DFT results

Fe2Ni9As (P4/mmm) by r2SCAN → V/N 11.0 Å³/atom
C10H12Br2CuN4O2 (P-1) by HSE06+D3(BJ) → V/N 10.7 Å³/atom; vs lab value: volume = 10.84 Å³/atom (123 K, diffraction)
BaIn6Pb2 (P4/mmm) by r²SCAN+SOC → V/N 30.4 Å³/atom
In8Ge3 (C2/m) by PBEsol → V/N 23.6 Å³/atom